1. HfTaC2 (space group P4/nmm), on the lattice of HfZrC2: PBEsol electron-phonon resistivity at 300 K 48.5 uOhm cm
2. RuTiGe (space group P4/nmm): PBEsol electron-phonon resistivity at 300 K 35.5 uOhm cm
3. WV2CN2 (space group P3m1): PBEsol (remark: doubtful) electron-phonon resistivity at 300 K 30.6 uOhm cm
4. fluorite-type platinum dialuminide (space group Fm-3m), +2.4% (110) biaxial strain, out-of-plane dimension fixed: PBEsol electron-phonon resistivity at 300 K 7.4 uOhm cm
5. Ti2CS (space group P63/mmc), at 10 GPa: PBEsol electron-phonon resistivity at 300 K 12.4 uOhm cm [measured: Ti2CS (MAX phase, P63/mmc) at ambient pressure: resistivity = 52 μΩ cm (300 K, residual resistivity ratio 2.3)]
6. WTaSi (space group P3m1), keeping the TaNbSi lattice: r2SCAN electron-phonon resistivity at 300 K 30.1 uOhm cm
7. BV2 (space group P-3m1), on the lattice of CV2: r2SCAN electron-phonon resistivity at 300 K 19.4 uOhm cm
8. B2 CdCa: r2SCAN electron-phonon resistivity at 300 K 10.8 uOhm cm
9. RuO2 (space group P42/mnm): r2SCAN electron-phonon resistivity at 300 K 32.7 uOhm cm [measured: resistivity = 50 μΩ cm (approximate value)]
10. D022 TiAl3 (space group I4/mmm), +1.6% uniaxial strain along [001], other dimensions held: PBEsol electron-phonon resistivity at 300 K 9.9 uOhm cm [measured: TiAl3 (I4/mmm): resistivity = 20 μΩ cm (film, approximate value)]
11. Al2RhTi (space group P3m1): r2SCAN (remark: doubtful) electron-phonon resistivity at 300 K 114.7 uOhm cm
12. B2 CuSc: r2SCAN electron-phonon resistivity at 300 K 22.1 uOhm cm
13. Y2Ni3S2 (space group R-3m), keeping the Ni3In2S2 lattice: PBEsol electron-phonon resistivity at 300 K 31.1 uOhm cm
14. strontium disilicide (SrSi2) (space group P-3m1): PBEsol electron-phonon resistivity at 300 K 22.8 uOhm cm
15. CoPtO2 delafossite, (0001)-plane biaxial strain: +4.5%: PBEsol (remark: doubtful) electron-phonon resistivity at 300 K 5.2 uOhm cm [measured: unstrained CoPtO2 (delafossite 3R, R-3m): resistivity = 1.8 μΩ cm (single crystal, in the basal plane, 295 K, electrical transport)]
16. NbTiC2 (space group P4/mmm): PBEsol electron-phonon resistivity at 300 K 16.0 uOhm cm